According to r2SCAN+rVV10, rhombohedral Th5CdAs2Se2 [No. 166] has a calculated Eg of 0.00 eV.
According to r2SCAN+U, rhombohedral BaFeTaO5 [No. 166] has a volume of 12.6 Å3/atom.
At the r2SCAN+rVV10 level, TaCO4 [Immm] shows a volume of 12.4 Å3/atom.
Experimentally, Al2SiO5 (P-1) has a volume of 9.17 Å³/atom (diffraction). At the r2SCAN level, monoclinic Al2SiO5 [No. 12] shows a volume of 9.1 Å3/atom.
According to r2SCAN, Sc3MoN5 [P-1] has a volume of 12.1 Å3/atom.
According to BEEF-vdW against the same mixture, VNi6Al [P4/mmm] (compare: mixture) has a BEEF-vdW decomposition energy ΔEd (compound minus competing-phase mixture) of -10 meV atom⁻¹.
According to HSE06, rhombohedral Ca3AgRuO6 [No. 167] has a calculated minimum direct energy gap of 2.29 eV.
According to r2SCAN+rVV10, Fe3Co2Rh [P4/mmm] has a formation energy per atom of -0.21 eV/atom.